First-principles data

GGA-PBE gives NiAs-type manganese monoantimonide (No. 194) (remark: not the ground state) a density of 7.282 g/cm³, a mean distance to the nearest neighbour of 2.734 Å, a lattice constant a of 4.044 Å, a lattice constant c of 5.690 Å and a mean distance from the Sb site to its 6 nearest neighbours of 2.734 Å. Measurements on it find a density of 6.9 g/cm³ and a = 4.15, c = 5.78 Å (NiAs type).

GGA-PBE gives GaGe2Ta (No. 186) a density of 8.323 g/cm³, a mean distance to the nearest neighbour of 2.594 Å, a lattice constant a of 4.146 Å, a lattice constant c of 10.61 Å and a mean distance from the Ta site to its 7 nearest neighbours of 2.741 Å.

GGA-PBEsol gives MgAg2Cd (Fm-3m) a density of 8.194 g/cm³, a mean distance to the nearest neighbour of 2.852 Å, a lattice constant a of 6.586 Å and a mean distance from the Mg site to its 8 nearest neighbours of 2.852 Å. In the lab, it shows a = 6.639 Å (diffraction).

GGA-PBEsol gives KYCuO3 (Imm2) a density of 5.051 g/cm³, a mean distance to the nearest neighbour of 2.049 Å, a lattice constant a of 3.371 Å, a lattice constant b of 3.904 Å, a lattice constant c of 11.97 Å and a mean distance from the Y site to its first shell of neighbours of 2.110 Å.

GGA-PBE gives hcp technetium (No. 194) a density of 11.29 g/cm³, a mean distance to the nearest neighbour of 2.713 Å, a lattice constant a of 2.750 Å, a lattice constant c of 4.400 Å and a shortest distance from Tc to another atom of 2.713 Å. Measurements on Tc (P63/mmc) find a density of 11.4 g/cm³ (298 K, from structural data) and a = 2.74 Å (hex).

rev-vdW-DF2 predicts that CdO4Sn3 (No. 12) has a density of 6.691 g/cm³, a mean distance to the nearest neighbour of 2.204 Å, a lattice constant a of 4.898 Å, a lattice constant b of 4.633 Å, a lattice constant c of 23.32 Å and a β of the conventional cell of 92.54 °.

GGA-PBEsol predicts that HfN (hafnium(III) nitride) (No. 194) has a density of 13.57 g/cm³, a mean distance to the nearest neighbour of 2.280 Å, a lattice constant a of 3.113 Å, a lattice constant c of 5.610 Å and a mean distance from the Hf site to its 6 nearest neighbours of 2.280 Å. As measured, HfN (NaCl type, Fm-3m) has a density of 13.8 g/cm³ (X-ray density).

GGA-PBEsol gives In2Ga3AlP6 (P3m1) a density of 4.126 g/cm³, a mean distance to the nearest neighbour of 2.388 Å, a lattice constant a of 3.937 Å, a lattice constant c of 19.53 Å and a mean distance from the P site to its 4 nearest neighbours of 2.423 Å.

GGA-PBE predicts that Zr2V3C2N3 (I4mm) has a density of 6.341 g/cm³, a mean distance to the nearest neighbour of 2.069 Å, a lattice constant a of 3.109 Å, a lattice constant c of 21.74 Å and a mean distance from the V site to its 6 nearest neighbours of 2.159 Å.

rVV10 gives Pb2FeTaO6 (lead ferrotantalate) (No. 25) (remark: not the ground state) a density of 9.335 g/cm³, a mean distance to the nearest neighbour of 2.086 Å, a lattice constant a of 3.985 Å, a lattice constant b of 8.298 Å, a lattice constant c of 4.020 Å and a mean distance from the Fe site to its 5 nearest neighbours of 2.032 Å.

GGA-PBEsol predicts that MnN (manganese mononitride) (No. 194) (remark: not the ground state) has a density of 7.195 g/cm³, a mean distance to the nearest neighbour of 2.000 Å, a lattice constant a of 2.741 Å, a lattice constant c of 4.890 Å and a shortest distance from Mn to another atom of 2.000 Å.

GGA-PBE gives AgBO2 (silver metaborate) (No. 122) a density of 6.597 g/cm³, a mean distance to the nearest neighbour of 1.741 Å, a lattice constant a of 4.708 Å, a lattice constant c of 6.843 Å and a mean distance from the Ag site to its 4 nearest neighbours of 2.419 Å.